First-principles data

monoclinic Al4Ag [C2/m, monoclinic], (100) surface plane, 12.3 Å thick film
functional: EAM (force field)
surface energy σ: 1.08 J m⁻²

orthorhombic lithium orthogermanate (Li4GeO4) [Cmcm, orthorhombic], neutral oxygen vacancy (VO) (site 2 of 2), calculated in a cell of 36 atoms
functional: HSE06@PBE
theoretical max. energy gap near EF: 4.404 eV
theoretical E_gap (HOMO-LUMO): 4.404 eV

Ga5AlSe3S3, two-dimensional structure
functional: DFT-LDA
remark: doubtful
E_vac − E_VBM: 5.59 eV

rhombohedral Si2GeSn [R3m, rhombohedral], (11-20) surface plane, H-terminated 6.1 Å slab
functional: DFT (PBEsol)
conduction band minimum below the vacuum level: 3.39 eV

monoclinic Pt2Sn2S2SbSe5 [Cm, monoclinic], close dopant pair
functional: PBE+D3(BJ)
density of states within about 0.4 eV of the Fermi energy: 0.357 states/eV per atom
pairwise interaction energy ΔE_int (positive = repulsive): -0.025 eV

rhombohedral AlGaO3 [R-3, rhombohedral], (0001) surface plane, 17.7 Å thick film
functional: DFT (PBE)
theoretical band gap: 3.83 eV
expt.: AlGaO3 (alloy, R-3c): band gap = 6.45 eV (film, XPS energy-loss onset)

monoclinic MoWS2Se2 [Pm, monoclinic], two-dimensional structure, 1L
functional: HSE06@PBE
theoretical band gap: 2.20 eV
expt.: MoWS2Se2 (alloy, P63/mmc): optical gap = 1.74 eV (nanostructure, UV-Vis absorbance)

trigonal MoTiS2Se2 [P3m1, trigonal], substitutional antimony on the selenium site (SbSe) (next to 3 Ti), 1 in every 8 substituted
functional: rev-vdW-DF2
density of states within about 0.4 eV of the Fermi energy: 0.349 states/eV per atom

orthorhombic magnesium silicon nitride [Pna21, orthorhombic], (100) surface plane, 10.6 Å thick film
functional: DFT (PBEsol)
surface energy σ: 2.02 J m⁻²

Mg3ZnSiGeO8 [P3m1]
functional: DFT (PBEsol)
theoretical band gap: 3.31 eV

tetragonal CoMnLi2As2 [P-4m2, tetragonal], (001) surface plane, 18.7 Å thick film
functional: DFT (PBE)
remark: doubtful
surface energy σ: 0.33 J m⁻²

rhombohedral scandium(III) oxide (Sc2O3) [R3m, rhombohedral], (11-20) surface plane, 6.8 Å thick film
functional: DFT (PBEsol)
conduction band minimum below the vacuum level: 2.06 eV

orthorhombic nickel monogermanide [Pnma, orthorhombic], (010) surface plane, 5.1 Å thick film
functional: SevenNet-l3i5 (machine-learned potential)
surface energy σ: 1.16 J m⁻²

fluorite-type cobalt disilicide [Fm-3m, cubic], substitutional palladium on the cobalt site (PdCo), 1 in every 8 substituted
functional: DFT (PBE)
remark: doubtful: it includes the strain energy of another functional's geometry
ΔE_sub: 0.72 eV

Sn2SiGe5 [P-42m]
functional: PBE+SOC
density of states within about 0.4 eV of the Fermi energy: 0.061 states/eV per atom

cubic Ru2NbTi [Fm-3m, cubic], neutral niobium vacancy (VNb), calculated in a cell of 32 atoms
functional: rev-vdW-DF2
density of states within about 0.4 eV of the Fermi energy: 0.555 states/eV per atom